Simulation summary

Crystal & Space group & System & Theory & Remark & Result & experiment \\
\hline
SiO$_2$ & Ama2, no. 40 & under biaxial strain of +2% in the (100) plane & PBEsol & without LO-TO splitting & top zone-centre optical mode 1196 1/cm & unstrained SiO2 (rutile (stishovite), P42/mnm): highest zone-centre phonon 967 cm⁻¹ (Raman scattering) \\
HgZn5S4Se2 & Cm & +1% biaxial strain in the (001) plane & PBE+D3 & - & calculated smallest direct gap 1.134 eV & - \\
GaSe & - & sheet & PBE0@PBE & - & calculated smallest direct gap 3.759 eV & - \\
TiPd4AlI2 & Imm2, #44 & - & LDA & doubtful: it includes the strain energy of another functional's geometry & ΔH$_f$ -0.6 eV per atom & - \\
Ta$_2$Cl & C2/m, no. 12 & - & PBE & doubtful: it includes the strain energy of another functional's geometry & ΔH$_f$ 0.0 eV per atom & - \\
Ti$_4$HfSe$_{10}$ & P$\bar{3}$m1, no. 164 & under biaxial strain of -1.2% in the (0001) plane & PBE+D3(BJ) & - & (0001) out-of-plane strain 0.551 % & - \\
Ni & - & - & PBE & - & volume per atom 11 A^3/atom & volume 10.94 Å³/atom (diffraction) \\
SnVSe$_4$ & - & sheet, +1% in-plane uniaxial strain perpendicular to the shortest lattice vector, other dimensions fixed & PBEsol & doubtful & electron spin polarization in an energy window around E$_F$ 49.17 %; highest spin moment of any atom 0.829 μ_B & - \\
SnGe$_3$S$_2$Se$_2$ & Pm, no. 6 & under biaxial strain of -1.6% in the (001) plane & HSE06@PBE & - & calculated E$_{gap}$ 1.0 eV & - \\
CdZnC4N4S4 & I-4 & +1.2% uniaxial strain along [001] & PBEsol & - & average transverse strain -0.159 % & - \\
NbAs & I4$_1$md, no. 109 & - & r²SCAN & - & volume per atom 18 A^3/atom & volume 17.39 Å³/atom (diffraction) \\
SiGe & P3m1 & -1% biaxial strain in the (10-10) plane & PET-MAD-S 1.6 (machine-learned potential) & - & volume per atom 21 A^3/atom & - \\
VHf$_3$O$_8$ & Cmmm, no. 65 & lattice fixed to that of Hf$_3$ZrO$_8$ & PBEsol & - & average nearest-neighbor distance 2.150 Å; average of the 8 shortest interatomic distances from the V site 2.135 Å & - \\
Ga$_4$Na$_9$ & Cmcm, no. 63 & at a pressure of 1 GPa & PBEsol & - & volume per atom 24 A^3/atom & - \\
Cd$_2$SSe & P6$_3$mc, no. 186 & - & SevenNet-l3i5 (machine-learned potential) & - & volume per atom 28 A^3/atom & - \\
GaCsSeTe & Fmmm, no. 69 & - & mBJ & - & reciprocal of the direction-averaged inverse hole effective mass 0.719 m₀ & - \\